| Formula | Symmetry | Theory | Result | lab value |
|---|---|---|---|---|
| CaPtAl6 | P4/mmm | r2SCAN | shear modulus G 42.5 GPa; Young's modulus 109 GPa; Poisson's ratio ν 0.29; calculated density 4.26 g/cm^3; incompressibility K 85.1 GPa; universal anisotropy index A^U 0.34 | - |
| Y3ZnC3 | Pmma | r²SCAN+rVV10 | bare conduction-electron plasma energy Ep 2.66 eV; unscreened plasma energy (minimum over polarisation directions) 1.63 eV; lowest plasmon energy 12.19 eV; solar absorptance of an opaque sample 56 %; visible light transmittance of a 10 nm film 50 %; spectral extent of optical hyperbolicity 0.00 eV | - |
| LaB6 | Pm-3m | r2SCAN | cell volume per atom 10 Å3/atom | volume = 10.26 Å³/atom (diffraction) |
| NbRuCuSn | F-43m | r2SCAN | E_form -0.1 eV atom⁻¹ | - |
| Sc6Si2PSe3 | C2/m | r2SCAN | second-order elastic constant C46 -8.5 GPa | - |
| BaGaBi | P63mc | r²SCAN+rVV10 | reflectivity for light of wavelength 450 nm 48 %; reflectivity for light of wavelength 550 nm 46 %; reflectivity for light of wavelength 633 nm 47 %; reflectivity for light of wavelength 650 nm 47 % | - |
| Rh5SnGe | P4/mmm | r2SCAN | cell volume per atom 15 Å3/atom | - |
| Ti3Ta2Nb2 | C2/m | r2SCAN | λ_dip (reflectance) 540 nm; R_min at the reflectivity dip 46 % | - |